Simulation summary

At the r2SCAN+rVV10 level, SnO (tin monoxide) (No. 29) (uniaxially strained by -1.5% along [100]) shows a cell parameter a of 5.259 Å, a b of 5.624 Å, a unit cell dimension c of 5.069 Å, a D_calc of 5.968 g/cm3, an average nearest-neighbour interatomic distance of 2.109 Å and a shortest O nearest-neighbour distance of 2.109 Å. Measurements on unstrained SnO (romarchite, P4/nmm) find a density of 6.398 g/cm³ (X-ray density).
According to r2SCAN, CoCu₁₁ (No. 12) (ε_biax = +3% in the (010) plane) has a cell parameter a of 8.648 Å, a b of 7.449 Å, a unit cell dimension c of 4.509 Å, a D_calc of 8.809 g/cm3, an average nearest-neighbour interatomic distance of 2.482 Å and a shortest Co nearest-neighbour distance of 2.484 Å.
At the r2SCAN level, mu-Nb6Co7 (R-3m) (at 10 GPa) shows a cell parameter a of 4.798 Å, a unit cell dimension c of 25.37 Å, a D_calc of 9.551 g/cm3, an average nearest-neighbour interatomic distance of 2.478 Å, a shortest Co nearest-neighbour distance of 2.357 Å and a largest Co–ligand distance in the first coordination shell of 2.888 Å.
At the r2SCAN level, Cr₂C (dichromium carbide) (No. 70) (ε_biax = -4.5% in the (001) plane) shows a cell parameter a of 3.909 Å, a b of 7.029 Å, a unit cell dimension c of 14.51 Å, a D_calc of 7.731 g/cm3, an average nearest-neighbour interatomic distance of 2.065 Å and a shortest C nearest-neighbour distance of 2.011 Å.
According to PBEsol, Ir₄Fe (No. 12) (P = 8 GPa) has a cell parameter a of 4.627 Å, a b of 2.673 Å, a unit cell dimension c of 10.82 Å, a D_calc of 20.68 g/cm3, an average nearest-neighbour interatomic distance of 2.592 Å and an average Fe-site bond length (12 nearest neighbors) of 2.607 Å.
According to r2SCAN, UCu5 (F-43m) has a cell parameter a of 6.955 Å, a D_calc of 10.97 g/cm3 and an average nearest-neighbour interatomic distance of 2.584 Å. Experimentally, it has a = 7.021 Å (AuBe5 type) and a density of 10.6 g/cm³.
At the r2SCAN+D3(BJ) level, SbS₂ (No. 12) (relaxed from C2/m) shows a cell parameter a of 15.28 Å, a b of 3.902 Å, a unit cell dimension c of 11.56 Å, a D_calc of 4.329 g/cm3, an average nearest-neighbour interatomic distance of 2.332 Å and an angle β between the conventional lattice vectors a and c of 124.1 deg.
According to r2SCAN, SnPbSi₄CGe₅ (No. 146) (ε_biax = +2.4% in the (0001) plane) has a cell parameter a of 6.899 Å, a unit cell dimension c of 19.44 Å, a D_calc of 5.056 g/cm3, an average nearest-neighbour interatomic distance of 2.290 Å, a shortest Sn nearest-neighbour distance of 2.356 Å and a largest Sn–ligand distance in the first coordination shell of 2.605 Å.
According to r2SCAN, Y7LuC3N (R3m) (at 3 GPa) has a cell parameter a of 7.070 Å, a unit cell dimension c of 17.75 Å, a D_calc of 5.493 g/cm3, an average nearest-neighbour interatomic distance of 2.425 Å, a shortest C nearest-neighbour distance of 2.397 Å and a largest C–ligand distance in the first coordination shell of 2.465 Å.
At the r2SCAN level, W₂Au₁₀Zn₃Pd (No. 38) (ε_biax = -0.5% in the (001) plane) shows a cell parameter a of 5.900 Å, a b of 7.607 Å, a unit cell dimension c of 11.73 Å, a D_calc of 16.66 g/cm3, an average nearest-neighbour interatomic distance of 2.767 Å and a shortest Au nearest-neighbour distance of 2.752 Å.
According to r2SCAN+rVV10, PtSCl2 (P-1) (-1.2% biaxial strain in the (100) plane) has a cell parameter a of 4.068 Å, a b of 6.436 Å, a unit cell dimension c of 7.401 Å, a D_calc of 5.496 g/cm3, an average nearest-neighbour interatomic distance of 2.194 Å and a shortest Cl nearest-neighbour distance of 2.076 Å.
According to r2SCAN, Bi₂InS₄Cl (No. 12) has a cell parameter a of 12.53 Å, a b of 3.917 Å, a unit cell dimension c of 8.825 Å, a D_calc of 5.982 g/cm3, an average nearest-neighbour interatomic distance of 2.700 Å and an angle β between the conventional lattice vectors a and c of 116.8 deg.
At the HSE06 level, SrNiF₆ (No. 148) shows a cell parameter a of 5.259 Å, a unit cell dimension c of 14.39 Å, a D_calc of 3.761 g/cm3 and an average nearest-neighbour interatomic distance of 1.857 Å.
According to r2SCAN+D3(BJ), C₆H₁₄O₅ (No. 5) (remark: doubtful) has a cell parameter a of 10.48 Å and a unit cell dimension c of 5.072 Å. In experiments on it, a = 10.675, b = 7.35, c = 5.197 Å (on the paper's own axes).
According to r2SCAN, Ti₂NbSb (No. 40) (ε_biax = -0.75% in the (001) plane) has a cell parameter a of 5.197 Å, a b of 7.265 Å, a unit cell dimension c of 7.542 Å, a D_calc of 7.241 g/cm3, an average nearest-neighbour interatomic distance of 2.683 Å and a shortest Ti nearest-neighbour distance of 2.599 Å.
At the HSE06 level, CrSi2 (Fddd) shows a cell parameter a of 4.319 Å, a b of 7.529 Å, a unit cell dimension c of 8.400 Å, a D_calc of 5.261 g/cm3, an average nearest-neighbour interatomic distance of 2.441 Å and a shortest Cr nearest-neighbour distance of 2.441 Å. When CrSi2 (C40, P6222) is measured, the density is 4910 kg/m³.
At the PBEsol level, Tl₂Al₂Se₃S (No. 6) (remark: doubtful) shows a cell parameter a of 6.462 Å, a unit cell dimension c of 6.935 Å and an angle β between the conventional lattice vectors a and c of 117.8 deg.
According to HSE06, CdZrO₃ (cadmium zirconate) (No. 62) has a cell parameter a of 5.686 Å, a b of 8.035 Å, a unit cell dimension c of 5.530 Å, a D_calc of 6.615 g/cm3, an average nearest-neighbour interatomic distance of 2.132 Å and a shortest O nearest-neighbour distance of 2.091 Å.
At the r2SCAN level, Sr₂AuZn₃ (No. 44) shows a cell parameter a of 4.529 Å, a b of 8.513 Å, a unit cell dimension c of 7.786 Å, a D_calc of 6.288 g/cm3 and an average nearest-neighbour interatomic distance of 2.833 Å.
According to r2SCAN, VRh (P4/mmm) (at 6 GPa) has a cell parameter a of 2.698 Å, a unit cell dimension c of 3.599 Å, a D_calc of 9.753 g/cm3, an average nearest-neighbour interatomic distance of 2.622 Å, a shortest V nearest-neighbour distance of 2.622 Å and a largest V–ligand distance in the first coordination shell of 2.698 Å. In experiments on VRh (P4/mmm) at ambient pressure, a = 2.749, c = 3.595 Å (diffraction).
At the HSE06 level, KSeO₄ (No. 2) (uniaxially strained by +1.5% along [100]) shows a cell parameter a of 5.479 Å, a b of 6.234 Å, a unit cell dimension c of 6.924 Å, a D_calc of 2.750 g/cm3, an average nearest-neighbour interatomic distance of 1.769 Å and a shortest O nearest-neighbour distance of 1.447 Å.
According to r2SCAN, TaW₄Cr₄ (No. 139) (ε_biax = -1% in the (001) plane) has a cell parameter a of 9.060 Å, a unit cell dimension c of 3.078 Å, a D_calc of 14.78 g/cm3, an average nearest-neighbour interatomic distance of 2.590 Å, a shortest Ta nearest-neighbour distance of 2.669 Å and a largest Ta–ligand distance in the first coordination shell of 3.078 Å.
According to PBEsol, CoPt₂ (No. 71) (parallel magnetic moments) has a cell parameter a of 2.689 Å, a b of 3.747 Å, a unit cell dimension c of 8.169 Å, a D_calc of 18.12 g/cm3 and an average nearest-neighbour interatomic distance of 2.641 Å.
According to PBEsol, AgInTe2 (P3m1) (-1.6% biaxial strain in the (0001) plane) has a cell parameter a of 4.486 Å, a unit cell dimension c of 7.482 Å, a D_calc of 6.087 g/cm3, an average nearest-neighbour interatomic distance of 2.721 Å, a shortest Te nearest-neighbour distance of 2.675 Å and a largest Te–ligand distance in the first coordination shell of 2.888 Å. When unstrained AgInTe2 (chalcopyrite, I-42d) is measured, the density is 6.12 g/cm³ (X-ray).
According to HSE06, Y₂C₃N₆ (No. 167) (ε_biax = +3.6% in the (0001) plane) has a cell parameter a of 6.691 Å, a unit cell dimension c of 29.07 Å, a D_calc of 2.633 g/cm3, an average nearest-neighbour interatomic distance of 1.430 Å, a shortest Y nearest-neighbour distance of 2.365 Å and a largest Y–ligand distance in the first coordination shell of 2.418 Å.
At the PBEsol level, MnPdSb₄ (No. 10) (up-down-up-down spin configuration) shows a cell parameter a of 5.830 Å, a b of 3.321 Å, a unit cell dimension c of 6.625 Å, a D_calc of 8.395 g/cm3 and an average nearest-neighbour interatomic distance of 2.579 Å.
According to HSE06, CsAlAsH (No. 156) has a cell parameter a of 4.145 Å, a unit cell dimension c of 6.680 Å, a D_calc of 3.940 g/cm3, an average nearest-neighbour interatomic distance of 2.152 Å, a shortest As nearest-neighbour distance of 2.506 Å and a largest As–ligand distance in the first coordination shell of 2.506 Å.
At the r2SCAN level, RuIr (No. 164) shows a cell parameter a of 2.724 Å, a unit cell dimension c of 8.679 Å, a D_calc of 17.47 g/cm3, an average nearest-neighbour interatomic distance of 2.641 Å, a shortest Ir nearest-neighbour distance of 2.675 Å and a largest Ir–ligand distance in the first coordination shell of 2.764 Å.
According to r2SCAN, Sr₄CuAg₃Zn₂ (No. 8) (ε_biax = -1% in the (001) plane) has a cell parameter a of 7.566 Å, a b of 9.558 Å, a unit cell dimension c of 7.643 Å, a D_calc of 5.490 g/cm3, an average nearest-neighbour interatomic distance of 2.832 Å and a shortest Sr nearest-neighbour distance of 3.191 Å.
At the HSE06+D3 level, CO₂ (carbon dioxide) (No. 60) (P = 8 GPa) shows a cell parameter a of 4.329 Å, a b of 5.650 Å, a unit cell dimension c of 5.254 Å, a D_calc of 2.275 g/cm3, an average nearest-neighbour interatomic distance of 1.158 Å and a shortest C nearest-neighbour distance of 1.158 Å. Experimentally, CO2 (dry ice, Pa-3) at ambient pressure has a density of 1.563 g/cm³.
At the PBEsol level, LiIO3 (P63) shows a cell parameter a of 5.404 Å, a unit cell dimension c of 5.062 Å, a D_calc of 4.717 g/cm3, an average nearest-neighbour interatomic distance of 1.881 Å, a shortest I nearest-neighbour distance of 1.834 Å and a largest I–ligand distance in the first coordination shell of 1.834 Å. In experiments on it, a = 5.481, c = 5.171 Å (α, single crystal) and the density is 4.49 g/cm³ (hexagonal, 298 K, X-ray density).
At the PBE+U level, Li6FeO4 (P1) shows a cell parameter a of 5.274 Å, a b of 6.787 Å and a unit cell dimension c of 6.818 Å.